Simulation summary

* Pb5SeTe4 (100) (space group C2/m, #12), t_film = 6.6 Å: PBE average nearest-neighbor distance 2.976 Å, film thickness t from the outermost nuclear positions 5.305 Å, shortest nearest-neighbor distance 2.736 Å
* NiPtZr2 (space group Amm2, #38): PBEsol formation energy -0.78 eV atom⁻¹
* AsIn2Sb (space group P3m1, #156): PBE+D3(BJ) atomic volume 31.8 A^3/atom
* SSeW (space group Imm2, #44), free-standing 2D crystal, 1-layer: r²SCAN+rVV10 EA 3.73 eV
* I4LaSr (space group C2/c, #15): PET-OMat-S (machine-learned potential) formation energy -1.68 eV atom⁻¹
* BRe2 (space group I4/mcm, #140): PBE N(E) within ~0.4 eV of EF 0.467 states/eV per atom
* TaW2 (001) (space group Fmmm, #69), t_film = 6.7 Å: PBE vacuum work function 4.96 eV
* damiaoite (In2Pt): PW91 N(E) within ~0.4 eV of EF 0.433 states/eV per atom
* NbTaW2 (001) (space group C2/c, #15), t_film = 4.6 Å: PBE average nearest-neighbor distance 2.608 Å, film thickness t from the outermost nuclear positions 2.263 Å, shortest nearest-neighbor distance 2.552 Å
* ScTiN2 (space group R-3m), neutral Sc vacancy, 28-atom cell: PBEsol N(E) within ~0.4 eV of EF 0.236 states/eV per atom
* BaHfO2S (space group P4mm), Fe substituting for Hf, 1 in 8: PBEsol (remark: doubtful) substitutional energy 7.39 eV
* CO4Si (space group C2221, #20): r²SCAN conduction-band effective mass 0.54 m0
* Cd3SSeTe (010) (space group Cm, #8), t_film = 4.3 Å: HSE06@PBE calculated direct band gap 2.821 eV
* beta-As2BaZn2: PBEsol N(E) within ~0.4 eV of EF 0.075 states/eV per atom
* CrNaSSe (11-20) (space group R3m, #160), t_film = 5.5 Å: PBE surface energy 0.70 J m-2
* MgScSe2I (space group I-4m2), (100) surface, 6.4 Å film: rev-vdW-DF2 (remark: doubtful: it includes the strain energy of another functional's geometry) surface energy 0.44 J m-2
* Al3GaIn2N6 (space group P3m1, #156), neutral hydrogen interstitial, 36-atom simulation cell, with respect to the elemental phases: SevenNet-0 (machine-learned potential) defect formation energy 0.43 eV
* CCo2 (100) (space group Pnnm, #58), t_film = 4.3 Å: WC calculated band gap 0.00 eV
* Al3B2GaN6 (space group Cm, #8), neutral aluminum interstitial, 36-atom simulation cell, with respect to the elemental phases: PET-OMat-S (machine-learned potential) defect formation energy 1.38 eV
* NiRuSi4 (100) (space group C2/m, #12), t_film = 6.3 Å: MACE-MPA-0 (machine-learned potential) surface energy 1.23 J m-2
* As3PSn2Zn2 (space group C2, #5): MACE-MPA-0+D3(BJ) (machine-learned potential) transverse sound velocity vt of the polycrystalline aggregate 2.280 km s⁻¹, Debye temperature from elastic wave velocities 262.0 K
* AlAuCu2 (110) (space group Pmmm, #47), t_film = 4.4 Å: MACE-MPA-0 (machine-learned potential) surface energy 0.79 J m-2
* chalcopyrite As2CdSi (110), t_film = 8.5 Å: PBEsol (remark: doubtful: it includes the strain energy of another functional's geometry) surface energy 0.63 J m-2
* RhCo (space group P-6m2): PBE (remark: doubtful) N(E) within ~0.2 eV of EF 1.026 states/eV per atom
* NdRh2Si2 (space group I4/mmm): CHGNet 0.3.0 (machine-learned potential) atomic volume 17.2 A^3/atom [observed: volume 16.48 Å³/atom (diffraction)]
* AuCuSn2 (010) (space group Pnnm, #58), t_film = 7.2 Å: WC vacuum work function 4.22 eV
* Rb6PAs (space group P-6m2), (11-20) surface, 9.2 Å film: PBE average nearest-neighbor distance 3.448 Å, film thickness t from the outermost nuclear positions 7.023 Å, shortest nearest-neighbor distance 3.386 Å
* TiTaSi4 (space group F222), neutral Ti vacancy, 36-atom cell, from the pure elements: PBE defect formation energy 3.76 eV
* rock-salt TiN (space group Fm-3m), W substituting for Ti, 1 in 16: TPSS N(E) within ~0.4 eV of EF 0.415 states/eV per atom
* MgZn2O3 (space group Pmm2), Ag substituting for Zn (site 3 of 3), 6.25% Ag: PBEsol calculated largest gap near EF 1.072 eV, calculated HOMO-LUMO gap 0.000 eV [observed: MgZn2O3 (alloy, P63mc): band gap 3.99 eV (film, optical transmission)]
* OSn (space group Pmn21, #31): HSE06+D3(BJ)-ATM calculated band gap 2.00 eV [observed: OSn (P4/nmm): band gap 0.7 eV (indirect, approximate)]
* Ti2TaW3 (space group P3m1): r²SCAN atomic volume 16.4 A^3/atom